AlRh$_2$Nb in P4/mmm | PBEsol | volumetric mass density: 9.507 g/cm3 | average distance from each atom to its closest neighbor: 2.615 Å | lattice parameter along the a axis: 2.868 Å | lattice constant c: 6.914 Å | mean distance d$_{avg}$ of the 14 nearest atoms from the Rh site: 2.838 Å
Al$_2$GaAs$_3$ in P3m1 | PBEsol | volumetric mass density: 4.218 g/cm3 | average distance from each atom to its closest neighbor: 2.457 Å | lattice parameter along the a axis: 4.014 Å | lattice constant c: 9.830 Å | mean distance d$_{avg}$ of the 4 nearest atoms from the As site: 2.458 Å
GaB2N2P in P3m1 | r2SCAN | volumetric mass density: 4.256 g/cm3 | average distance from each atom to its closest neighbor: 1.653 Å | lattice parameter along the a axis: 3.018 Å | lattice constant c: 7.437 Å | mean distance d$_{avg}$ of the 3 nearest atoms from the Ga site: 1.905 Å
Zr$_2$Si in I4/mcm | PBEsol | volumetric mass density: 6.182 g/cm3 | average distance from each atom to its closest neighbor: 2.744 Å | lattice parameter along the a axis: 6.555 Å | lattice constant c: 5.265 Å | mean distance d$_{avg}$ of the 10 nearest atoms from the Si site: 2.766 Å [experiment: density = 5.99 g/cm³, a = 6.568 Å (CuAl2 type)]
Lu$_3$LaS$_4$ in Pm$\bar{3}$m | PBEsol | volumetric mass density: 8.075 g/cm3 | average distance from each atom to its closest neighbor: 2.731 Å | lattice parameter along the a axis: 5.461 Å | average distance d$_{avg}$ from La to the 6 nearest atoms: 2.731 Å | average distance d$_{avg}$ from Lu to the 6 nearest atoms: 2.731 Å
Cu3Au-type Ir$_3$Zr | PBEsol | volumetric mass density: 18.20 g/cm3 | average distance from each atom to its closest neighbor: 2.782 Å | lattice parameter along the a axis: 3.935 Å | mean distance d$_{avg}$ of the 12 nearest atoms from the Zr site: 2.782 Å [experiment: a = 3.94 Å (L1_2)]
zinc-blende GaSb in F-43m | PBEsol | volumetric mass density: 5.565 g/cm3 | average distance from each atom to its closest neighbor: 2.647 Å | lattice parameter along the a axis: 6.114 Å | mean distance d$_{avg}$ of the 4 nearest atoms from the Sb site: 2.647 Å [experiment: density = 5.62 g/cm³ (298 K), a = 6.095 Å (zincblende)]
BAl2PAs2 in P3m1 | PBEsol | volumetric mass density: 3.575 g/cm3 | average distance from each atom to its closest neighbor: 2.236 Å | lattice parameter along the a axis: 3.749 Å | lattice constant c: 9.372 Å | mean distance d$_{avg}$ of the 4 nearest atoms from the B site: 2.212 Å
YTiGa in P4/nmm | PBEsol | volumetric mass density: 5.457 g/cm3 | average distance from each atom to its closest neighbor: 2.816 Å | lattice parameter along the a axis: 4.054 Å | lattice constant c: 7.649 Å | mean distance d$_{avg}$ of the 9 nearest atoms from the Ga site: 2.891 Å
LaAl2As2 in P-3m1 | r2SCAN | volumetric mass density: 5.019 g/cm3 | average distance from each atom to its closest neighbor: 2.630 Å | lattice parameter along the a axis: 4.444 Å | lattice constant c: 6.629 Å | mean distance d$_{avg}$ of the 4 nearest atoms from the As site: 2.564 Å
fluorite-type Ga$_2$Au | PBEsol | volumetric mass density: 9.935 g/cm3 | average distance from each atom to its closest neighbor: 2.633 Å | lattice parameter along the a axis: 6.081 Å | mean distance d$_{avg}$ of the 4 nearest atoms from the Ga site: 2.633 Å [experiment: a = 6.07 Å (fluorite type (C1))]
SnSiO$_4$ in I4$_1$md | PBEsol | volumetric mass density: 5.811 g/cm3 | average distance from each atom to its closest neighbor: 1.813 Å | lattice parameter along the a axis: 6.381 Å | lattice constant c: 5.916 Å | average distance d$_{avg}$ from Sn to the 6 nearest atoms: 2.034 Å | average distance d$_{avg}$ from Si to the 6 nearest atoms: 1.843 Å
AuPt in P4/mmm | PBEsol | volumetric mass density: 20.42 g/cm3 | average distance from each atom to its closest neighbor: 2.809 Å | average distance d$_{avg}$ from Pt to the 12 nearest atoms: 2.825 Å | average distance d$_{avg}$ from Au to the 12 nearest atoms: 2.825 Å
Sn$_5$Ba in P6/mmm | PBEsol | volumetric mass density: 6.549 g/cm3 | average distance from each atom to its closest neighbor: 3.276 Å | lattice parameter along the a axis: 6.418 Å | lattice constant c: 5.195 Å | avg. 1NN shell distance (Sn site): 3.197 Å [experiment: a = 5.368, c = 7.097 Å (hexagonal, AlB2-derived variant, 300 K, powder x-ray diffraction with Si internal standard)]
fcc Ir, uniaxial [001] strain of +1.2% | PBEsol | volumetric mass density: 22.60 g/cm3 | average distance from each atom to its closest neighbor: 2.700 Å | minimum first-shell distance around Ir: 2.700 Å | longest Ir–X distance (X = first-shell neighbor): 2.720 Å | mean lateral strain ε$_{lat}$: -0.322 % [experiment: unstrained Ir (Fm-3m): density = 22.4 g/cm³ (from specific gravity)]
zincblende GaN in F$\bar{4}$3m | PBEsol | volumetric mass density: 6.117 g/cm3 | average distance from each atom to its closest neighbor: 1.947 Å | lattice parameter along the a axis: 4.497 Å | mean distance d$_{avg}$ of the 4 nearest atoms from the N site: 1.947 Å [experiment: density = 6.095 g/cm³ (zincblende), a = 4.5 Å (zincblende, 298 K)]